First-principles data

Formula, Symmetry, Case, Method, Remark, Atomic volume [Å³/atom], observed
hexagonal MoReS4 (molybdenum rhenium sulfide), "P-6m2, #187", at a pressure of 1.5 GPa, PBE+D3(BJ), -, 16.5, -
orthorhombic Pb2AsVO6, "Amm2, #38", -, PBEsol, -, 15.4, -
wurtzite CdTe, -, -, PBEsol, -, 34.2, CdTe (F-43m): volume 34.01 Å³/atom (diffraction)
monoclinic BaSrTi2O6 (barium strontium titanium oxide), "Cm, #8", -, PET-MAD-S 1.6 (machine-learned potential), -, 12.5, -
hexagonal PbZnS2 (lead zinc sulfide), "P-6m2, #187", -, rev-vdW-DF2, -, 28.3, -
orthorhombic Na4AgCl5 (sodium silver chloride), "Immm, #71", -0.5% uniaxial deformation along [010], PET-OMat-S (machine-learned potential), -, 22.8, -
cubic Co-Mn compound Co3Mn, "Pm-3m, #221", (001)-plane biaxial strain: +1%, PBEsol, doubtful, 10.1, -
tetragonal SrCuGaP2 (strontium copper gallium phosphide), "I-4m2, #119", -, WC, -, 18.8, -
HfTiN, Pmn21, -, PBE, -, 14.0, -
cubic Cs3BiCl6 (cesium bismuth chloride), "Fm-3m, #225", -, PBEsol, -, 40.6, Cs3BiCl6 (C2/c): volume 36.04 Å³/atom (diffraction)
AlB3As4, Imm2, -, GFN1-xTB (tight binding), doubtful: it relaxed to a cell whose proportions differ from the given one's by over 8%, 16.7, -
cubic BaSnO3, Pm-3m, -0.5% uniaxial strain along [001], PET-OMat-S (machine-learned potential), -, 14.7, unstrained BaSnO3 (Pm-3m): volume 13.87 Å³/atom (diffraction)
orthorhombic Ba-In-Al compound BaIn2Al2, "Imm2, #44", (001)-plane biaxial strain: +1.2%, PBEsol, -, 26.2, -
Sc2In3AlN6, Pm, +1% uniaxial strain along [100], SevenNet-l3i5 (machine-learned potential), -, 11.9, -
W3MoSi8, C2/m, -, PET-OMat-S (machine-learned potential), -, 13.7, -
cubic PtCdSi (platinum cadmium silicide), "F-43m, #216", -, PBEsol, -, 18.5, -
monoclinic ZrGeSiO6, "P2, #3", at a pressure of 10 GPa, PBE, -, 16.7, -
Mn2TiO4 spinel, "Fd-3m, #227", -, PET-OMat-S (machine-learned potential), not the ground state, 12.0, volume 11.67 Å³/atom (diffraction)
orthorhombic Ga2PAs, "Pmn21, #31", (001)-plane biaxial strain: +2%, PET-OMat-S (machine-learned potential), -, 22.8, -
rhombohedral Nb-Al compound NbAl5, "R-3c, #167", -, PET-OMat-S (machine-learned potential), -, 16.4, -
orthorhombic KTlAl2F8 (potassium thallium aluminum fluoride), "Cmmm, #65", -, PBEsol, -, 13.5, -
Mg2Pb, Fm-3m, at 4 GPa, r²SCAN, -, 24.4, Mg2Pb (Fm-3m) at ambient pressure: volume 26.62 Å³/atom (diffraction)
YSc3Al2N6, P-3m1, -, PET-OMAD-S (machine-learned potential), -, 10.7, -
orthorhombic In2Al2P3Sb, "Amm2, #38", Imm2 configuration, rev-vdW-DF2, -, 25.7, -